Calculated properties

[r2SCAN+rVV10] rhombohedral PbPdCl₆ in R-3m: density = 4.24 g/cm³, E_compound − E_competing phases = 67 meV/atom, cohesive energy of the solid = 2.80 eV atom⁻¹
[r2SCAN+rVV10] monoclinic Mn(OH)₄ in Pc: mean atomic volume = 7.0 Å^3/atom
[r²SCAN] hexagonal TiNiGa in P6₃/mmc, no spin: density = 7.17 g/cm³, cohesive energy of the solid = 4.59 eV atom⁻¹, electronic density of states at the Fermi level N(EF) = 0.713 per eV per atom
[r2SCAN+rVV10] MnSc2S4 in Fd-3m: site magnetic moment (max.) = 4.19 μ_B, Js = 0.00 T, ferromagnetic stabilization energy relative to the lowest competing magnetic order = -7 meV per magnetic atom; vs experiment: ordered moment 5.27 μB (cubic spinel, single crystal, for Mn, 1.38 K, single-crystal neutron diffraction refinement)
[r²SCAN] orthorhombic RaYMn₂O₆ in Pmc2₁: site magnetic moment (max.) = 2.98 μ_B, Js = 0.69 T, abs((N_↑ − N_↓)/(N_↑ + N_↓)) at EF = 100 %, ferromagnetic stabilization energy relative to the lowest competing magnetic order = 24 meV per magnetic atom
[r²SCAN] hexagonal CsTiI₃ in P6₃/mmc: site magnetic moment (max.) = 1.58 μ_B, Js = 0.00 T
[GGA-PBE] hexagonal KIrSe₂ in P6₃/mmc: theoretical E_gap = 0.84 eV
[r2SCAN+U] orthorhombic MnO₂ (manganese(IV) oxide) in Pbca: E_compound − E_competing phases = 44 meV/atom
[r²SCAN] triclinic FeO(OH) (iron(III) oxyhydroxide) in P1: total magnetic moment per atom = 0.75 μB/atom
[r²SCAN] B2 rubidium hydride: theoretical E_gap = 2.94 eV; vs experiment: RbH (Fm-3m): band gap 4.91 eV (powder, optical transmission)
[r2SCAN+rVV10] BaZnBr4 in I-42m: formation enthalpy = -1.76 eV atom⁻¹
[r²SCAN] monoclinic Tb₆OsIr in P2₁/m (remark: 4f moments left out): total magnetic moment per atom = 0.00 μB/atom
[a study of an altermagnet's splitting in HSE06 (with r2SCAN's k-mesh correction)] NaCuFe2Se3S in Cm (remark: from a coarse k-mesh): HSE06-calculated average altermagnetic (AM) splitting of opposite-spin bands = 0.098 eV
[HSE] orthorhombic MnFeScO₄ in Imma: theoretical E_gap = 2.33 eV
[r2SCAN+rVV10] tetragonal Ni₇Te₃ in I4/mmm: mean atomic volume = 14.4 Å^3/atom
[r²SCAN] trigonal SrAlPbH in P3m1: density = 5.80 g/cm³, E_compound − E_competing phases = -10 meV/atom, cohesive energy of the solid = 3.10 eV atom⁻¹